Simulation summary

compound & symmetry & method & volume [Å³/atom] & observed \\
\hline
ErFeO3 & Pnma & PBE+D3 & 11.0 & volume 11.15 Å³/atom (diffraction) \\
HgSO4 & Pmn2_1 & PET-OMATPES (a learned potential that was trained on r2SCAN), at its own relaxed structure and not DFT's & 12.8 & volume 12.59 Å³/atom (diffraction) \\
C15 LuFe2 & Fd-3m & r2SCAN0 & 17.5 & - \\
Na3WO4Cl & P4/nmm & PBE0 & 16.8 & volume 16.83 Å³/atom (293 K, diffraction) \\
monoclinic ZnWO4 & - & r2SCANh & 10.9 & volume 11.07 Å³/atom (293 K, diffraction) \\
CdI2-type GeI2 & - & GGA-PBEsol & 35.2 & GeI2 (P-6m2): volume 32.94 Å³/atom (diffraction) \\
orthorhombic LiGaS2 & - & HSE06+D3 & 19.1 & volume 20.01 Å³/atom (diffraction) \\
chalcopyrite AgFeSe2 & I-42d & PBE0 & 24.6 & - \\
β-KBH4 & - & GGA-PBE & 12.6 & volume 12.01 Å³/atom (diffraction) \\
alpha-quartz-type GaAsO4 & P3_121 & r2SCAN+rVV10 & 13.3 & volume 13.63 Å³/atom (293 K, diffraction) \\
δ-TaN & Fm-3m & optB88-vdW & 10.8 & TaN (P6/mmm): volume 11.28 Å³/atom (diffraction) \\
Cd2SiO4 & Fddd & r2SCAN, at 300 K with vibrations & 12.7 & - \\
Sn2P2Se6 & P2_1/c & MS2 & 26.1 & volume 25.23 Å³/atom (diffraction) \\
LuNi2B2C & I4/mmm & PBE0 & 10.4 & - \\
BaZnF4 & Cmc2_1 & HSE06+D3 & 14.7 & volume 14.85 Å³/atom (295 K, diffraction) \\
CdI2-type FeI2 & - & GGA-PBE & 35.4 & - \\
full-Heusler Ru2VSi & - & r2SCANh & 12.8 & - \\
BaSn5 & P6/mmm & MS2 & 30.1 & - \\
Zr2Ga & I4/mcm & MACE-MPA-0 (a learned potential that was trained on PBE), at its own relaxed structure and not DFT's & 20.3 & volume 20.39 Å³/atom (diffraction) \\
kagome Fe3Sn2 & - & RPBE & 16.8 & - \\
CsCl-type ErAu & - & rVV10 & 23.1 & volume 22.08 Å³/atom (diffraction) \\
Tl2Hg3S4 & C2/c & OFR2 & 25.6 & volume 25.07 Å³/atom (293 K, diffraction) \\
spinel ZnSc2S4 & - & GGA-PBE & 20.9 & - \\
C15 TmPt2 & - & r2SCANh & 18.0 & volume 17.97 Å³/atom (diffraction) \\
AlB2-type MgB2 & P6/mmm & HSE06+D3 & 9.2 & volume 9.68 Å³/atom (diffraction) \\
Li2PbGeS4 & I-42m & r²SCAN & 21.0 & - \\
defect chalcopyrite HgIn2Te4 & - & PBE0 & 36.1 & volume 33.81 Å³/atom (diffraction) \\
sulvanite Cu3NbSe4 & - & revTPSS & 22.1 & - \\
TeCl4 & C2/c & r2SCAN0 & 32.3 & volume 29.59 Å³/atom (173 K, diffraction) \\
K3Ta2AsS11 & Cc & HSE & 26.4 & volume 24.22 Å³/atom (100 K, diffraction) \\
orthopyroxene-type MnGeO3 & - & BEEF-vdW & 12.9 & volume 12.07 Å³/atom (diffraction) \\
Ba4Au3Ge20 & Pm-3n & r2SCANh & 23.4 & volume 23.32 Å³/atom (diffraction) \\